Compound	Symmetry	Case	experimental value	Functional	Remark	Result
yttrium(III) sulfide (Y2S3)	Pnma, #62	-	Y2S3 (P21/m): volume 23.57 Å³/atom (293 K, diffraction)	r²SCAN	-	volume 21.6 A^3/atom
Ag7SeTl	P4/nmm, #129	-	-	linear response in r2SCAN	-	λep (r2SCAN) 0.36
InSe2Y	R-3m, #166	-	-	r2SCAN+rVV10	-	computed band gap Eg 0.87 eV
ORhY3	Cmcm, #63	-	-	r²SCAN	-	D_calc 6.30 g cm⁻³; E_hull (compound itself excluded from the hull) 82 meV/atom; energy of cohesion 5.75 eV/atom; D(EF) 0.64 per eV per atom
NdAlO3	R-3c	-	-	G0W0@r2SCAN	4f levels left out	G0W0-corrected r2SCAN minimum direct band gap 6.76 eV; smallest vertical gap minus band gap by single-shot GW on r2SCAN orbitals 0.10 eV
MgSb2	P2_1/c, #14	-	-	r2SCAN+rVV10	-	bulk modulus B0 37 GPa
GeO5RbSb	Pna2_1, #33	temperature: 300	-	Boltzmann equation in PET-MAD, on a structure that the potential relaxed and DFT didn't	-	Tr(κL)/3 at 300 K (BTE, ML interatomic potential) 1.66 W m⁻¹ K⁻¹; mean phonon thermal conductivity κph at 300 K for isotopically pure material (Boltzmann transport, machine-learned force field) 1.67 W m⁻¹ K⁻¹; average fractional linewidth Γ/ω at T = 300 K from the phonon BTE with an ML potential 1.80 %; coherence fraction κC/κL at 300 K (MLIP, BTE) 29.00 %; Γ_4ph/Γ_total of heat-carrying modes (300 K, BTE, ML potential) 8.0 %; phonon MFP at 50% of cumulative κL at 300 K from the Boltzmann transport equation with an MLIP 25.0 nm
Be8HfPt2	R3m, #160	temperature: 300	-	Boltzmann equation in PET-MAD, on a structure that the potential relaxed and DFT didn't	-	Tr(κL)/3 at 300 K (BTE, ML interatomic potential) 5.30 W m⁻¹ K⁻¹; lattice thermal conductivity along the most conductive direction at 300 K from the Boltzmann transport equation with a machine-learned potential 5.47 W m⁻¹ K⁻¹; κL along the lowest-κ direction at 300 K (MLIP, BTE) 4.95 W m⁻¹ K⁻¹; κL anisotropy (max/min) at 300 K from the phonon BTE with an ML potential 1.10; mean phonon thermal conductivity κph at 300 K for isotopically pure material (Boltzmann transport, machine-learned force field) 5.31 W m⁻¹ K⁻¹; average fractional linewidth Γ/ω at T = 300 K from the phonon BTE with an ML potential 2.02 %
Ba2Ir2O9Sr	Cm, #8	-	-	HSE	the magnetic order is undecided	max. atomic moment 1.06 μB; μ_0M_s 0.00 T; E(lowest non-FM order) − E(FM) -27 meV per magnetic atom
ZnSiAs2	Pna21	-	-	r2SCAN+rVV10	-	net magnetization 0.00 μ_B/atom
Be3Br2I4	I-42d, #122	-	-	HSE06+D3	-	net magnetization 0.00 μ_B/atom
Cl6MgN2Zr3	P3m1, #156	-	-	vdW-DF-cx	-	formation energy from the elements -1.98 eV/atom
GeMg4S6Sn	P-3m1, #164	-	-	HSE06+D3	-	formation energy from the elements -1.20 eV/atom
BrORh	Pmmn, #59	-	-	optB86b-vdW	-	formation energy from the elements -0.54 eV/atom
O9ScV3	C2/c, #15	-	-	r2SCAN+rVV10	-	D_calc 2.73 g cm⁻³; E_hull (compound itself excluded from the hull) 21 meV/atom; energy of cohesion 6.21 eV/atom
ScRhO3	R3c	-	-	r2SCAN+rVV10	-	shear elastic modulus 72 GPa; Young's modulus E 194 GPa
I4In3Sc3Te4	R3m, #160	-	-	r2SCAN+rVV10	-	D_calc 5.05 g cm⁻³; E_hull (compound itself excluded from the hull) 167 meV/atom; energy of cohesion 3.50 eV/atom
MgZn2Sb3	P21/c	temperature: 600, bands: hse06, carriers: holes, doping: 19	-	strained cells' stresses (r2SCAN)	-	longitudinal elastic stiffness given to AMSET 74 GPa
K3NaMg2Si2O8	Pca21	temperature: 300	-	Boltzmann equation in PET-MAD, on a structure that the potential relaxed and DFT didn't	-	coherence fraction κC/κL at 300 K (MLIP, BTE) 75.00 %; Γ_4ph/Γ_total of heat-carrying modes (300 K, BTE, ML potential) 19.0 %; phonon MFP at 50% of cumulative κL at 300 K from the Boltzmann transport equation with an MLIP 1.0 nm; 300 K lattice thermal conductivity (LTC) along a from the Peierls–Boltzmann equation using a machine-learned potential 0.93 W m⁻¹ K⁻¹; b-axis lattice thermal conductivity at 300 K (machine-learned interatomic potential, phonon BTE) 0.92 W m⁻¹ K⁻¹; κL along c at 300 K (MLIP-BTE) 1.14 W m⁻¹ K⁻¹
(11-20) Be2Ni3Si2 surface	R-3m, #166	spin-restricted	-	r²SCAN	-	surface energy per unit area 1.88 J m⁻²
AlH2I3S	P2_1, #4	-	-	r2SCAN+rVV10	-	formation energy from the elements -0.53 eV/atom
B4N2O3	Cm, #8	-	-	r2SCAN+rVV10	-	volume 9.3 A^3/atom
Cs2Se2S	Pmc21	(110) surface	-	r²SCAN	-	ionization potential (IP) 3.77 eV
At3NaPb	Imm2, #44	-	-	HSE	-	computed band gap Eg 2.25 eV
Ag2GeTe4Zn	I-4, #82	-	-	HSE06+D3	-	volume 29.1 A^3/atom
Bi6O12Se	R-3, #148	-	-	Boltzmann equation in r2SCAN	-	coherence fraction κC/(κP + κC) at 300 K from r2SCAN BTE calculations 26.19 %; κL,max/κL,min at 300 K (r2SCAN, BTE) 1.69; lowest directional κL at 300 K (r2SCAN, phonon BTE) 1.37 W m⁻¹ K⁻¹; average relative linewidth ⟨Γ/ω⟩ at 300 K from the r2SCAN phonon Boltzmann equation 4.75 %; r²SCAN-calculated mean κph at 300 K 1.7 W m⁻¹ K⁻¹
(210) BNi4Si surface	Pm, #6	spin-restricted	-	r²SCAN	-	surface energy per unit area 2.09 J m⁻²
BCuSe2	Pna2_1, #33	-	-	HSE	-	volume 17.0 A^3/atom
Cs3IS4SiSr	P2_1/c, #14	temperature: 300	-	r²SCAN	-	c-axis lattice thermal conductivity at 300 K from the Boltzmann transport equation with r2SCAN 0.30 W m⁻¹ K⁻¹
(100) AsIn8P7 surface	F-43m, #216	-	-	r2SCAN+rVV10	-	surface energy per unit area 1.00 J m⁻²
Zn4B6O13	I-43m	temperature: 300	thermal conductivity 30 W/(m K) (298 K)	Boltzmann equation in PET-MAD, on a structure that the potential relaxed and DFT didn't	-	Tr(κL)/3 at 300 K (BTE, ML interatomic potential) 28.81 W m⁻¹ K⁻¹; lattice thermal conductivity along the most conductive direction at 300 K from the Boltzmann transport equation with a machine-learned potential 28.81 W m⁻¹ K⁻¹; κL along the lowest-κ direction at 300 K (MLIP, BTE) 28.81 W m⁻¹ K⁻¹; κL anisotropy (max/min) at 300 K from the phonon BTE with an ML potential 1.00; mean phonon thermal conductivity κph at 300 K for isotopically pure material (Boltzmann transport, machine-learned force field) 29.90 W m⁻¹ K⁻¹; average fractional linewidth Γ/ω at T = 300 K from the phonon BTE with an ML potential 0.84 %
Al2Cd2Te5	C2, #5	-	-	HSE	-	computed minimum vertical gap between the valence and conduction bands 2.31 eV